{"formula": "Zr2TaC2N", "sg": "P-3m1", "xc": "PBEsol", "remark": "without LO-TO splitting", "top zone-centre optical mode [1/cm]": 644}
{"formula": "RuNbCN", "sg": "R3m, no. 160", "xc": "r2SCAN", "stiffness matrix element C44 [GPa]": 34.18, "Poisson's ratio (Hill)": 0.352}
{"formula": "antifluorite lithium telluride", "xc": "PET-MAD-S 1.6 (machine-learned potential)", "average lattice thermal conductivity at room temperature [W/mK]": 8.733, "directionally averaged lattice thermal conductivity at room temperature without isotope scattering [W/mK]": 9.514}
{"formula": "In₂BPSb₂", "sg": "I4̄m2, no. 119", "xc": "PET-OMAD-S (machine-learned potential)", "V/N [Å³/atom]": 25.4}
{"formula": "B1 strontia", "xc": "SCAN", "V/N [Å³/atom]": 17.2, "experimental value": "volume = 17.19 Å³/atom (298 K, diffraction)"}
{"formula": "RuO2", "sg": "P42/mnm", "case": "+1% biaxial strain in the (001) plane", "xc": "r2SCAN", "density of states N(E) averaged over approximately EF ± 0.2 eV [states/eV per atom]": 0.512, "energy difference ΔE with respect to the unstrained lattice [meV per atom]": 2.896, "mean in-plane normal stress in the tension-positive convention [GPa]": 4.262}
{"formula": "Hf₃ZrN₄", "sg": "P6̄m2, no. 187", "xc": "r2SCAN", "bulk elastic modulus [GPa]": 272}
{"formula": "CdZnO2", "sg": "I41/amd", "xc": "r2SCAN", "V/N [Å³/atom]": 11.6}